## SnRuBa2O6 (P4/mmm)
MACE-MPA-0 (machine-learned potential) results
atomic volume: 14.1 Å³ per atom

## PdRuGe (P4/nmm)
DFT-PBEsol results
atomic volume: 15.0 Å³ per atom

## TaWCo6 (P-6m2)
optB88-vdW results
atomic volume: 11.7 Å³ per atom

## ordered Si2.5Ge0.5N4 (Pm), -0.75% uniaxial deformation along [100]
PET-MAD-S 1.6 (machine-learned potential) results
atomic volume: 10.7 Å³ per atom

## TaW2CN2 (Amm2)
DFT-r2SCAN results
atomic volume: 10.5 Å³ per atom

## ordered AlP0.5Sb0.5 (R-3m)
BLYP results
atomic volume: 21.2 Å³ per atom

## ordered AlP0.5As0.25Sb0.25 (R3m)
GFN1-xTB (tight binding) results
atomic volume: 22.2 Å³ per atom

## AgMg3 (P6_3/mmc)
PET-MAD-S 1.6 (machine-learned potential) results
atomic volume: 19.9 Å³ per atom

## wurtzite AlN
DFT (LDA) results
atomic volume: 10.1 Å³ per atom
experiment: volume 10.43 Å³/atom (diffraction)

## CaPbF4 (R-3m), +1% biaxial strain in the (0001) plane
PET-MAD-S 1.6 (machine-learned potential) results
atomic volume: 15.6 Å³ per atom

## 15R-SiC, (0001)-plane biaxial strain: -0.75%
DFT-PBEsol results
atomic volume: 10.2 Å³ per atom
experiment: unstrained SiC (P3m1): volume 10.33 Å³/atom (diffraction)

## AgNi2Ti (Fm-3m)
EAM (force field) results
atomic volume: 14.5 Å³ per atom

## NbK3O8 (I-42m), (100)-plane biaxial strain: +2.4%
DFT-r2SCAN results
atomic volume: 15.5 Å³ per atom

## ordered In0.5Ga0.5N (P3m1), (11-20)-plane biaxial strain: -3%
DFT-r2SCAN results
atomic volume: 13.1 Å³ per atom

## GeSi2 (Cm), +2% uniaxial deformation along [100]
PET-MAD-S 1.6 (machine-learned potential) results
atomic volume: 21.2 Å³ per atom

## ordered Hg0.2Zn0.8Se0.8Te0.2 (Imm2), (001)-plane biaxial strain: -1.2%
PBEsol+D3 results
atomic volume: 24.3 Å³ per atom

## L12 InLa3
PET-OMat-S (machine-learned potential) results
atomic volume: 32.6 Å³ per atom
experiment: volume 32.88 Å³/atom (diffraction)

## In4Eu3Si6 (P-3m1)
PBE+U results
atomic volume: 24.9 Å³ per atom

## AlW3C2 (P6_3/mmc)
DFT-PBE results
atomic volume: 12.6 Å³ per atom

## Mg6S4TeSe (P3)
PET-OMat-S (machine-learned potential) results
atomic volume: 25.3 Å³ per atom

## VZrSi2 (P2_1/m)
PET-MAD-S 1.6 (machine-learned potential) results
atomic volume: 15.3 Å³ per atom

## CrTe (Fm-3m)
DFT-PBEsol results
atomic volume: 22.2 Å³ per atom
experiment: CrTe (P63/mmc): volume 21.31 Å³/atom (diffraction)

## Co5PtFeMn (Pmmm)
SevenNet-0 (machine-learned potential) results
atomic volume: 11.6 Å³ per atom

## C54 TiSi2 (Fddd), -1.2% uniaxial deformation along [100]
DFT (LDA) results
atomic volume: 13.4 Å³ per atom
experiment: unstrained TiSi2 (Fddd): volume 14.14 Å³/atom (diffraction)

## SnAg2BaSe4 (I222), +1.5% uniaxial deformation along [001]
DFT-PBEsol results
atomic volume: 27.4 Å³ per atom
experiment: unstrained SnAg2BaSe4 (I222): volume 27.81 Å³/atom (298 K, diffraction)

## vacancy-ordered double perovskite SnCs2I6
PET-OMAD-S+D3(BJ) (machine-learned potential) results
atomic volume: 39.1 Å³ per atom
experiment: volume 43.67 Å³/atom (293 K, diffraction)

## Ti2PbBaO6 (Fm-3m)
DFT-PBEsol results
atomic volume: 12.3 Å³ per atom

## ordered Ta0.4Nb0.6N (P-6m2)
PET-MAD-S 1.6 (machine-learned potential) results
atomic volume: 10.9 Å³ per atom

## L12 Fe3Pt (Pm-3m)
SevenNet-l3i5 (machine-learned potential) results
atomic volume: 13.1 Å³ per atom
experiment: volume 12.97 Å³/atom (diffraction)

## Cu3Ni (R-3m), (0001)-plane biaxial strain: -1%
DFT (LDA) results
atomic volume: 10.4 Å³ per atom

## Ni3FeB3 (Cc), (001)-plane biaxial strain: +0.8%
SevenNet-l3i5 (machine-learned potential) results
atomic volume: 8.7 Å³ per atom

## Co4AlTi (F-43m)
MACE-MPA-0 (machine-learned potential) results
atomic volume: 12.1 Å³ per atom